First-principles data

When La<sub>29</sub>As<sub>24</sub>Te<sub>4</sub>Se<sub>3</sub> (C2/m, monoclinic) is calculated with r2SCAN+rVV10, the crystal density is 5.87 g/cm3, the energy relative to the most stable decomposition products is 34 meV/atom, the atomization energy per atom is 5.43 eV atom⁻¹ and the density of states at the Fermi energy is 0.08 per eV per atom. When KBaNb5O9 (P4mm) is calculated with r2SCAN, the average volume per atom is 13.2 Å³/atom. We ran r2SCAN+rVV10 on interstitial Ag in K2HgSnS4 (I-42m) and found that its volume occupied by a single inserted Ag atom is 33.6 Å3. We ran r2SCAN on cubic SrVO<sub>3</sub>(001) (slab: large) and found that its energy of adsorption of CO (r²SCAN meta-GGA) is -0.86 eV. We ran r2SCAN+rVV10 on BiMg<sub>2</sub>O<sub>2</sub>(PO<sub>4</sub>) (Cmcm, orthorhombic) and found that its average volume per atom is 12.1 Å³/atom. In experiments on BiMg2O2(PO4) (Pnma), the volume is 12.25 Å³/atom (diffraction). We ran r2SCAN on the (110) surface of GaAlO3 (C2/c) and found that its surface energy is 1.27 J m-2. When Cd<sub>3</sub>ZnTe<sub>4</sub> (P-43m, cubic) is calculated with G0W0 with the Wannier-Mott model (from r2SCAN) (remark: with the binding by the Wannier-Mott model), the computed optical bandgap at the G0W0/BSE level is 1.87 eV and the lowest direct exciton energy (G0W0+BSE) is 1.87 eV. When TlBiSi2O6 (P-1) is calculated with r2SCAN, the average volume per atom is 15.8 Å³/atom. When the (0001) surface of La4Nd2O9 (P-3m1) (against: Si) is calculated with HSE06, as a correction to r2SCAN (remark: about 0.4 eV less on a face of like energy; 4f levels left out), the HSE06 ionisation potential (IP) is 6.38 eV and the EA (HSE06) is 1.09 eV. We ran r2SCAN with the RPA's correction on a neutral O vacancy in TaO(AsO4) (Cmc21) and found that its oxygen vacancy energy E<sub>vac</sub> with the random-phase approximation (RPA) correction is 2.45 eV. We ran a learned potential (on structures that it relaxed and DFT didn't) on CrVO4-type TiSiO<sub>4</sub> (ion: H, by: interstitial, directions: 1) and found that its E<sub>m</sub> (H_i, lowest-barrier path, MLIP) is 0.08 eV. When Li<sub>11</sub>CuZr<sub>4</sub>Nb<sub>4</sub>Te<sub>8</sub>O<sub>48</sub> (P1, triclinic) is calculated with r2SCANh, the computed energy gap including spin-orbit interaction is 1.44 eV and the crystal density is 5.31 g/cm3. When Be<sub>3</sub>GeTe<sub>5</sub> (P1, triclinic) is calculated with r2SCAN+rVV10, the modulus of elasticity in shear is 31 GPa and the elastic modulus is 75 GPa. When a H interstitial in chalcopyrite CuBSe<sub>2</sub> (I-42d, tetragonal) is calculated with the study of a defect in HSE06 (with r2SCAN's lattice and size correction), the defect acceptor ionization energy E<sub>A</sub> − E<sub>V</sub> calculated with HSE06 is 0.56 eV and the ionisation energy of the defect's deepest level with respect to the nearer band edge (HSE06) is 0.56 eV. When MgZnAlO<sub>2</sub>(BO<sub>3</sub>) (Pbam, orthorhombic) is calculated with PBEsol, the bulk modulus is 177 GPa. When LiTa<sub>3</sub>S<sub>6</sub> (P6<sub>3</sub>22, hexagonal) is calculated with r2SCAN, the average volume per atom is 19.0 Å³/atom. When Ti<sub>4</sub>Ni<sub>3</sub>Pd<sub>9</sub> (P-6m2, hexagonal) is calculated with r2SCAN, the bulk modulus is 199 GPa. We ran r2SCAN on LaCeScPN<sub>5</sub> (Fmmm, orthorhombic) and found that its modulus of elasticity in shear is 101 GPa and its elastic modulus is 254 GPa. When InHf<sub>3</sub>N<sub>5</sub> (Cmcm, orthorhombic) is calculated with r2SCAN, the magnetic moment is 0.00 μB/atom. When Ni<sub>3</sub>CuZn<sub>4</sub>(110) (P4/mmm, tetragonal) (no spin) is calculated with r2SCAN, the surface energy is 1.75 J m-2. We ran r2SCAN on MgZnAl<sub>2</sub>O<sub>5</sub> (P3m1, trigonal) and found that its magnetic moment is 0.00 μB/atom. When ZnCN<sub>2</sub> (I-42d, tetragonal) is calculated with r2SCAN, the crystal density is 3.34 g/cm3, the energy relative to the most stable decomposition products is -132 meV/atom and the atomization energy per atom is 4.80 eV atom⁻¹. When a neutral O monovacancy in triclinic CuWO<sub>4</sub> is calculated with r2SCAN, the net moment change per monovacancy (ΔM<sub>vac</sub>) is 0.21 Bohr magnetons. When zinc-blende BN(110) is calculated with r2SCAN, the surface energy is 2.88 J m-2.